Computed values

Calculations on HfZr2O6 [C2] (+2.4% uniaxial strain along [100]) with PBEsol (remark: doubtful) yield a hole mass (harmonic mean over directions) of 2.109 m_e.
Calculations on ZrWSiGe [#25] with revTPSS yield a density of states within about 0.2 eV of the Fermi level of 0.501 states/eV per atom.
With PET-MAD-S 1.6 (machine-learned potential), we obtain for alpha-titanium a lowest optical phonon at the zone centre (negative if imaginary) of 121.0 cm⁻¹.
Calculations on HfV3O8 [C2/m] with LDA yield a volume of 10.1 Å³/atom.
With r²SCAN, we obtain for InScN2 [#33] (remark: doubtful) a hole mass (harmonic mean over directions) of 2.622 m_e.
With PBEsol, we obtain for Hg3Sb2 [#224] (remark: doubtful) a density of states within about 0.2 eV of the Fermi level of 0.426 states/eV per atom.
With MACE-MPA-0 (machine-learned potential), we obtain for Sc2Ga2AlN5 [R-3m] (remark: without LO-TO splitting) a highest zone-center phonon frequency of 661 cm-1.
With AM05, we obtain for magnesium ferrite (MgFe2O4) [#227] (remark: not the ground state) a density of states within about 0.4 eV of the Fermi level of 0.647 states/eV per atom, a spin polarisation near the Fermi level of -1.80 % and a largest spin moment on one atom of 3.876 μB. As measured, MgFe2O4 (Fd-3m) has an ordered moment of 2.48 μB (spinel, for Fe, Fe3+ on octahedral B site, 14 mol% Mg on A sites, neutron diffraction).
Calculations on AlFeLa2O6 [#123] with PET-OMat-S (machine-learned potential) yield a bulk modulus of 128 GPa.
Calculations on AgCo [#166] (alternating spin-up and spin-down (10-11) planes) with PBEsol yield a net magnetic moment of 0.00 μB/atom.
Calculations on AuCs3Se [#194] with PBE yield a hole mass (harmonic mean over directions) of 2.898 m_e.
Calculations on ZnMgSSe [#156] with MACE-MPA-0 (machine-learned potential) yield a volume of 23.5 Å³/atom.
With PBE, we obtain for Ag2KCs3Sb2 [#6] (remark: doubtful) a static dielectric constant of 13.1.
Calculations on rutile-type zirconium oxide with rigid-ion Morse (force field) yield a volume of 12.8 Å³/atom. In experiments on ZrO2 (P21/c), the volume is 11.74 Å³/atom (diffraction).
With PBE, we obtain for ZrPtSi2 [Pmn21] (+2.4% biaxial strain in the (010) plane, other dimensions held) a mean distance to the nearest neighbour of 2.628 Å, a shortest distance from Zr to its first shell of neighbours of 2.841 Å and a longest distance from Zr to its first shell of neighbours of 3.620 Å.
Calculations on MoSi2-type CuHf2 [#139] ((001) biaxial strain, ε_∥ = +1.6%, ε_⊥ = 0) with r²SCAN yield a mean distance to the nearest neighbour of 2.860 Å, a shortest distance from Cu to its first shell of neighbours of 2.860 Å and a longest distance from Cu to its first shell of neighbours of 3.211 Å.
With r²SCAN, we obtain for NiPt3GeSi3 [#6] (uniaxial strain ∥ [100]: +2%, transverse dimensions constant) a density of states within about 0.2 eV of the Fermi level of 0.260 states/eV per atom.
Calculations on Sn2GeSeTe2 [#156] (-0.5% isotropic strain within the (0001) plane) with LDA yield a volume of 27.4 Å³/atom.
Calculations on CdZnAs4 [F222] with PBE yield a lattice constant a of 4.600 Å, a lattice constant b of 10.94 Å, a lattice constant c of 11.50 Å, a density of 5.480 g/cm³ and a mean distance to the nearest neighbour of 2.530 Å.
Calculations on MoNbAs2 [#25] (+3% isotropic strain within the (010) plane) with PBE yield a density of states within about 0.2 eV of the Fermi level of 0.460 states/eV per atom and a mean Fermi velocity of 3.373 10⁵ m/s.
Calculations on Ni2PtCo2 [#160] (+2.4% isotropic strain within the (0001) plane) with PBEsol (remark: doubtful) yield an energy relative to the unstrained cell of 19.70 meV/atom.
With MACE-MPA-0+D3(BJ) (machine-learned potential), we obtain for MoWS4 [#160] ([1-100] axis strained uniaxially by +1.5%) a volume of 17.8 Å³/atom.
Calculations on AlScN2 [#187] with PET-OMat-S (machine-learned potential) yield a formation energy of -1.45 eV/atom.
Calculations on VCuLa2O6 [#123] with MACE-MPA-0 (machine-learned potential) yield a volume of 12.1 Å³/atom.
With PET-OMat-S (machine-learned potential), we obtain for GeSiO4 [#4] (-1.2% isotropic strain within the (100) plane) a volume of 15.1 Å³/atom.
With PBEsol, we obtain for calcite-type strontium carbonate ([1-100] axis strained uniaxially by -3%) (remark: doubtful) a hole mass (harmonic mean over directions) of 2.360 m_e.
Calculations on TiZrN2 [#187] with LDA (VWN) (remark: doubtful) yield a mean Fermi velocity of 4.279 10⁵ m/s.
Calculations on Hf3TiTe8 [P2/m] (+0.75% biaxial strain in the (001) plane) with PBE+D3(BJ) yield a lattice constant a of 6.710 Å, a lattice constant b of 3.864 Å, a lattice constant c of 12.91 Å, a density of 7.957 g/cm³, a mean distance to the nearest neighbour of 2.833 Å and a shortest distance from Ti to its first shell of neighbours of 2.787 Å.
With PBE+D3(BJ), we obtain for P2S3 [P21/c] a formation energy of -0.15 eV/atom. When P2S3 (phase not stated) is measured, the formation enthalpy is -19.2 kcal/mol (relative to white phosphorus).
With r²SCAN, we obtain for CsAuSe [Cmcm] (+2.25% biaxial strain in the (001) plane) (remark: without LO-TO splitting) a highest zone-center phonon frequency of 229 cm-1.
With PET-OMat-S+D3(BJ) (machine-learned potential), we obtain for ZnHgTe2 [#115] a volume of 31.5 Å³/atom.
Calculations on HfSiN2O [Cc] with MACE-MPA-0+D3(BJ) (machine-learned potential) yield a lowest optical phonon at the zone centre (negative if imaginary) of 113.2 cm⁻¹.